ferroelectric LiTaO3 in R3c; r2SCAN+U; bulk modulus K 134 GPa; vs measured: bulk modulus 126.36 GPa (trigonal, 298 K, adiabatic, Hill average of single-crystal elastic constants)
AlLiCs2F6 in #164; DFT (r2SCAN); bulk modulus K 30 GPa
Gd2Zr2O7 in Fd-3m; DFT (r2SCAN); bulk modulus K 177 GPa; vs measured: bulk modulus 156 GPa (powder)
Hf2Na5F13 in #12; DFT (r2SCAN); bulk modulus K 52 GPa
Al6Fe5 in #139; DFT (r2SCAN); bulk modulus K 123 GPa
In2Ca3As4 in #58; r2SCAN+rVV10; bulk modulus K 51 GPa
GdCo2Ni2B in Cmm2; DFT (r2SCAN); bulk modulus K 163 GPa
WMnYNaO6 in #4; DFT (r2SCAN); bulk modulus K 132 GPa
Al3AuSc4 in #123; DFT (r2SCAN); bulk modulus K 88 GPa
GaCu2BS4 in #82; r2SCAN+rVV10; bulk modulus K 105 GPa
Ra2GeS4 in #62; r2SCAN+rVV10; bulk modulus K 38 GPa
InF3 in #167; DFT (r2SCAN); bulk modulus K 20 GPa
Ti5CuS10 in #2; DFT (r2SCAN); bulk modulus K 57 GPa
MgFeGaO4 in P4122; r2SCAN+U; bulk modulus K 191 GPa
ZrVMo in Imma; DFT (r2SCAN); bulk modulus K 166 GPa
YAG (Y3Al5O12) in Ia-3d; DFT (r2SCAN); bulk modulus K 187 GPa; vs measured: bulk modulus 187 GPa (garnet, single crystal, from measured elastic constants, Brillouin scattering)
NiMo3B3 in #63; DFT (r2SCAN); bulk modulus K 319 GPa
NiGeO2 in #4; r2SCAN+U; bulk modulus K 19 GPa
α-AlBaF5; DFT (r2SCAN); bulk modulus K 46 GPa
MgLiH3 in #161; r2SCAN+rVV10; bulk modulus K 42 GPa
Ni(NH3)2C2O4 in #15; r2SCAN+rVV10; bulk modulus K 28 GPa
SrBrCl in #62; r2SCAN+rVV10; bulk modulus K 24 GPa
Rh4Mg4La3 in #71; DFT (r2SCAN); bulk modulus K 75 GPa
Co7Fe in #229; DFT (r2SCAN); bulk modulus K 208 GPa
Ba3Sr4O7 in R-3m; DFT (r2SCAN); bulk modulus K 85 GPa
sphalerite ZnTe, ISPIN = 1; DFT (r2SCAN); bulk modulus K 50 GPa; vs measured: ZnTe (zincblende, F-43m): bulk modulus 51 GPa
Te17Se12 in #1; r2SCAN+rVV10; bulk modulus K 12 GPa
Pt6MnSc in #123; DFT (r2SCAN); bulk modulus K 222 GPa
Li2NaSb in #225; r2SCAN+rVV10; bulk modulus K 32 GPa
Sm4O4Se3 in #38; DFT (r2SCAN); bulk modulus K 92 GPa
Cd4TeSeS2 in #121; r2SCAN+rVV10; bulk modulus K 55 GPa
Na2SrS2O8 in #166; DFT (r2SCAN); bulk modulus K 54 GPa